r²SCAN+D3 gives hP12-tungsten diboride (P6₃/mmc) an isotropic modulus of rigidity of 245 GPa, an aggregate Young's modulus of 594 GPa, a ν (polycrystalline) of 0.212, an elastic modulus C11 of 637 GPa, an elastic modulus C12 of 150 GPa and an elastic modulus C13 of 201 GPa. In the lab, Bi2Mo3O12 (P21/c) shows a volume of 13.99 Å³/atom (diffraction). vdW-DF3-opt2 gives alpha-dibismuth trimolybdenum dodecaoxide an average volume per atom of 14.0 Å³ per atom. As measured, YbSe (Fm-3m) has a formation enthalpy of -443.9 kJ/mol (298 K, mean of second and third law, EuSe thermal functions used, Knudsen weight loss). r²SCAN-L predicts that rock-salt YbSe (Fm-3m) has a formation energy per atom of -2.13 eV per atom. In the lab, SrH2 (Pnma) shows a volume of 14.93 Å³/atom (293 K, diffraction). revPBE+D3 predicts that orthorhombic strontium hydride has an average volume per atom of 14.3 Å³ per atom. SCAN predicts that CsTi3Bi5 (P6/mmm) has a length of lattice vector a of 5.762 Å and a lattice parameter c of 9.690 Å. Experimentally, TlPbI3 (Cmcm) has a band gap of 2.23 eV (powder, 295 K, diffuse reflectance). GLLB-SC predicts that TlPbI3 (Cmcm) (on the r2SCAN+rVV10 structure) has a calculated lowest direct bandgap of 3.56 eV. In experiments on FePt3 (Pm-3m), the volume is 14.42 Å³/atom (diffraction). PET-OMATPES (a learned potential that was trained on r²SCAN), at its own relaxed structure and not DFT's gives L12 FePt₃ (Pm3̄m) an average volume per atom of 14.7 Å³ per atom. In the lab, Tc (P63/mmc) shows a shear modulus of 124 GPa (hcp, polycrystal, 78 K), a Young's modulus of 322 GPa (hcp) and a Poisson's ratio of 0.31 (hcp). revPBE+D3 predicts that hcp technetium has an isotropic modulus of rigidity of 157 GPa, an aggregate Young's modulus of 405 GPa, a ν (polycrystalline) of 0.293, an elastic modulus C11 of 538 GPa, an elastic modulus C12 of 246 GPa and an elastic modulus C13 of 191 GPa. Measurements on BaSe (Fm-3m) find a highest zone-centre phonon of 100 cm⁻¹ (infrared reflection TO mode). r²SCAN0 predicts that NaCl-type barium selenide (remark: without LO-TO splitting) has a highest optical phonon frequency at Γ of 109 cm^-1. BLYP predicts that orthorhombic Sr₂Si₅N₈ (Pmn2₁) has a formation energy per atom of -1.10 eV per atom. revPBE+D3 predicts that Td-tungsten ditelluride (remark: without LO-TO splitting) has a highest optical phonon frequency at Γ of 238 cm^-1. LAK gives orthorhombic lanthanum nickel carbide (Amm2) an average volume per atom of 14.5 Å³ per atom. In the lab, Co2TiGa (Fm-3m) shows a saturation moment per atom of 0.1875 μB. HSE predicts that cubic Co₂TiGa (Fm3̄m) (remark: in its own antiferromagnetic order) has a net magnetization of 0.00 μ_B/atom. optB86b-vdW gives hexagonal V₂CAs (P6₃/mmc) an average volume per atom of 11.7 Å³ per atom. Experimentally, LiGaO2 (Pna21) has a band gap of 5.6 eV (powder, optical band gap). PBEsol-1/2 gives β-lithium gallate (using the r²SCAN-relaxed structure) a calculated band-gap energy of 5.63 eV. When K3B6O10Cl (R3m) is measured, a = 10.075, c = 8.864 Å (296 K, diffraction). HSE predicts that rhombohedral KBOC (R3m) has a length of lattice vector a of 10.071 Å and a lattice parameter c of 8.978 Å. In experiments on CuGaS2 (I-42d), the bulk modulus is 97 GPa (chalcopyrite). PBEsol, under hydrostatic pressure gives chalcopyrite copper gallium sulfide a bulk elastic modulus of 88 GPa. Experiment gives YPd3 (Pm-3m) a formation enthalpy of -316 kJ/mol (direct synthesis calorimetry). HSE predicts that L12 YPd3 (Pm-3m) has a formation energy per atom of -1.02 eV per atom. When Tl3TaS4 (I-43m) is measured, a = 7.67 Å (diffraction). r²SCANh gives Tl3TaS4 (I-43m) a length of lattice vector a of 7.749 Å. When MgAg (Pm-3m) is measured, a = 3.311 Å (diffraction). RPBE predicts that CsCl-type MgAg has a length of lattice vector a of 3.381 Å. In experiments on Cu6Sn5 (C2/c), the shear modulus is 35.9 GPa (ultrasonic pulse-echo), the Young's modulus is 112.3 GPa (nanoindentation) and the Poisson's ratio is 0.31 (ultrasonic pulse-echo). RPBE gives Cu6Sn5 (C2/c) an isotropic modulus of rigidity of 32.0 GPa, an aggregate Young's modulus of 83.5 GPa, a ν (polycrystalline) of 0.306, an elastic modulus C11 of 123 GPa, an elastic modulus C12 of 49.5 GPa and an elastic modulus C13 of 47.1 GPa. Experiment gives BiSCl (Pnma) a = 7.7, b = 4, c = 9.87 Å (diffraction, on the paper's own axes). GGA-PBE predicts that demicheleite-(Cl) (bismuth sulfochloride) (Pnma) (remark: it relaxed far from the starting structure) has a length of lattice vector a of 7.676 Å, a b lattice parameter of 3.990 Å and a lattice parameter c of 11.780 Å. r²SCAN with independent particles and HSE06's gap, where absorption reaches 1 per μm predicts that body-centered cubic silver orthophosphate (using the r²SCAN-relaxed structure) (remark: by direct transitions alone, 1.23 eV above the indirect gap) has a calculated optical gap of 3.00 eV. As measured, LaSi (Pnma) has a volume of 25.16 Å³/atom (diffraction). LAK predicts that FeB-type lanthanum monosilicide has an average volume per atom of 26.6 Å³ per atom.